DFT results

We ran PET-MAD-S 1.6 (machine-learned potential) on ordered In₀.₇₅Ga₀.₂₅N [C2/m] and found that its volume per atom is 11.8 Å³ per atom.

Experiment gives unstrained InP (zinc blende, F-43m) a highest zone-centre phonon of 302 cm⁻¹ (confocal micro-Raman). We ran DFT-PBEsol on zinc-blende InP (ε = +2.4% along [001], all other strain components zero) (remark: without LO-TO splitting) and found that its maximum zone-center phonon frequency (no LO-TO splitting) is 289 cm-1.

We ran PBE+D3(BJ) on Bi3SbTe6 [R3m] and found that its computed Eg^dir is 0.163 eV.

We ran PBE+D3(BJ) on AlB₇As₈ [Imm2] (remark: doubtful: the gap is so narrow that the bands may be inverted) and found that its hole effective mass (harmonic mean over directions) is 0.368 m₀.

When ordered InGa₀.₅Al₀.₅O₃ [Cm] is calculated with PBE0@PBE, the computed Eg^dir is 4.095 eV.

When NiCoRuSi₆ [Imm2] is calculated with DFT-PBE, the volume per atom is 13.7 Å³ per atom.

We ran GW (G0W0@PBE) on In₂ScYN₄ [P2/m] and found that its computed band gap Eg is 2.65 eV.

As measured, ZrC (Fm-3m) has a shear modulus of 162 GPa and a Young's modulus of 400 GPa (298 K). When ZrC [P63/mmc] is calculated with r2SCAN+rVV10, the DOS(EF) is 0.149 states/eV per atom, the Hill shear modulus is 137.9 GPa, the modulus of elasticity (Hill average) is 344.8 GPa and the energy relative to the rock-salt phase is 198.8 meV per atom.